| formula | symmetry | method | V/N [Å^3/atom] | measured |
|---|---|---|---|---|
| monoclinic Cs(UO2)2(C2O4)2(OH)·H2O | P21/m | r²SCAN+U | 15.1 | - |
| monoclinic Co2MgY2 | C2/c | r2SCAN meta-GGA | 20.6 | - |
| triclinic Al3Ag5 | P-1 | r2SCAN meta-GGA | 16.5 | - |
| hexagonal IrLi | P-6m2 | r2SCAN meta-GGA | 13.2 | volume 13.36 Å³/atom (diffraction) |
| C11H11N3 | C2 | r²SCAN+rVV10 | 9.0 | - |
| monoclinic TaCrBa2Se6 | C2/m | r²SCAN+rVV10 | 26.0 | - |
| monoclinic Zn6Au2Ti | C2/m | r2SCAN meta-GGA | 15.5 | - |
| orthorhombic Ir3Fe2Y2B4 | Fmmm | r2SCAN meta-GGA | 13.4 | - |
| rhombohedral SrB2TeO6 | R-3 | r2SCAN meta-GGA | 12.8 | - |
| orthorhombic V16FeO41 | Pmm2 | r²SCAN+U+rVV10 | 12.1 | - |
| tetragonal FeCrCaP2 | I-4m2 | r2SCAN meta-GGA | 16.5 | - |
| monoclinic C10H22Cl4Se2Sn | C2/c | r²SCAN+rVV10 | 11.2 | volume 11.67 Å³/atom (120 K, diffraction) |